DFT results

SrCa2Ag intermetallic [P4mm]; DFT (PBEsol); energy of formation: -0.13 eV/atom
palladium platinum selenide PdPt3Se4 [C2/m]; DFT (PBEsol); mean distance from the Se site to its 6 nearest neighbours: 2.672 Å
NiCo2SiGe [P-6m2]; DFT (PBEsol); elastic constant C33: 362.8 GPa; elastic constant C44: 90.91 GPa; Drude plasma energy (mean over directions): 4.073 eV; Drude plasma energy (in the basal plane): 4.468 eV; Drude plasma energy (along c): 3.135 eV; resistivity times mean free path, ρλ (mean over directions): 11.00 10⁻¹⁶ Ω m²
half-Heusler TiPtGe [F-43m]; DFT (PBEsol); bulk modulus: 168 GPa
zirconium titanium nitride ZrTi2N3 [P4/nmm]; PET-OMat-S (machine-learned potential); volume: 10.6 Å³/atom
Ag2MgSiS3Se [Cm]; HLE16; mean electron mass: 0.36 m_e
LaHf2Ni [P4/mmm]; hybrid DFT (HSE06); lowest optical phonon at the zone centre (negative if imaginary): 40.05 cm⁻¹
SrBaTi2N4 [P4mm]; DFT (PBEsol); hole mass (harmonic mean over directions): 0.916 m_e; shear modulus (Hill average): 51.29 GPa; Young's modulus (Hill average): 134.7 GPa; elastic constant C11: 197.4 GPa; elastic constant C12: 150.6 GPa
InAlPAs [P3m1], shear strain of +1.5% between the [1-100] and [0001] directions; PBE0; theoretical smallest direct gap: 2.361 eV
InAlO3 [R3m]; DFT (r2SCAN); lattice constant a: 3.243 Å; lattice constant c: 17.94 Å; density: 5.787 g/cm³; mean distance to the nearest neighbour: 1.936 Å; shortest distance from In to its first shell of neighbours: 2.164 Å; longest distance from In to its first shell of neighbours: 2.184 Å
scheelite-type hafnium silicate; r²SCAN+D3(BJ); theoretical band gap: 5.49 eV; vs experiment: HfSiO4 (amorphous): band gap = 6.0 eV
K2HgSnSe4 [I-42m], at 2 GPa; DFT (r2SCAN); static permittivity: 10.4
Nb2Co [I4/mmm]; WC; net moment: 0.21 μB/atom
Ni7Al [I4/mmm], -1.5% biaxial strain in the (100) plane; PBEsol+SOC; net moment: 0.31 μB/atom
hexagonal cadmium selenide; hybrid DFT (HSE06) (remark: without LO-TO splitting); top optical phonon: 183 cm-1
Li2CaMgBrCl5 [P1]; r²SCAN+D3(BJ) (remark: doubtful: it includes the strain energy of another functional's geometry); energy of mixing from Li2CaMgCl6 and Li2CaMgBr6 in the R3 structure: 0.945 meV/atom
Ra2SrSeS2 [C2/c]; DFT (r2SCAN) (remark: doubtful); mean electron mass: 0.44 m_e
GaAl3N3As [P3m1]; BEEF-vdW; density of states within about 0.2 eV of the Fermi level: 0.156 states/eV per atom
Ti2SSe2Te [P3m1]; HSE06+D3(BJ) (remark: without LO-TO splitting); top optical phonon: 382 cm-1
Y2TiIn2 intermetallic [Immm], with the lattice vectors of Y2ScIn2; PBEsol+DMFT; largest lasting moment of a d shell in the paramagnet: 0.810 μB; largest instantaneous moment of a d shell: 1.808 μB; mass enhancement of the quasiparticles: 1.372
HgZn2CdSSe3 [Cm], (001)-plane biaxial strain: -0.75%; DFT (r2SCAN); theoretical band gap: 0.78 eV
montroydite (mercuric oxide) [Pnma]; r²SCAN+D3(BJ); volume: 16.3 Å³/atom; vs experiment: volume = 16.07 Å³/atom (diffraction)
Cd2HgSeTe2 [Cm], shear strain of +1.12% between the [001] and [010] directions; PET-OMat-S (machine-learned potential) (remark: without LO-TO splitting); top optical phonon: 162 cm-1
Ta10CoRh intermetallic [I4/mmm]; DFT (PBEsol); volume: 16.7 Å³/atom
ordered Mg0.75Zn0.25O [Pm-3m], (001)-plane biaxial strain: +1%; hybrid DFT (HSE06); theoretical smallest direct gap: 5.043 eV
Sr2NaLaIr intermetallic [P4/mmm], with the lattice vectors of Sr2CaLaIr; DFT (r2SCAN); mean distance to the nearest neighbour: 3.133 Å; mean distance from the Na site to its 12 nearest neighbours: 4.161 Å
Cu2In intermetallic [C2/c], (010)-plane biaxial strain: -1.2%; r²SCAN+SOC; theoretical band gap: 0.00 eV
ordered HgSe0.5Te0.5 [P3m1]; PET-OMAD-S (machine-learned potential); lowest optical phonon at the zone centre (negative if imaginary): 12.42 cm⁻¹
zinc aluminum hafnium nitride ZnAl2HfN4 [I-42m]; DFT (PBEsol); volume: 11.8 Å³/atom
VMnIrNi intermetallic [Pmmm]; PBEsol+DMFT; largest lasting moment of a d shell in the paramagnet: 2.250 μB; largest instantaneous moment of a d shell: 2.877 μB
strontium copper oxide SrCu2O2 [I41/amd], uniaxially strained by +2% along [001]; DFT (r2SCAN); theoretical band gap: 2.07 eV; vs experiment: unstrained SrCu2O2 (I41/amd): band gap = 3.3 eV
Ta4C3Si [Pmm2]; optB88-vdW; volume: 13.0 Å³/atom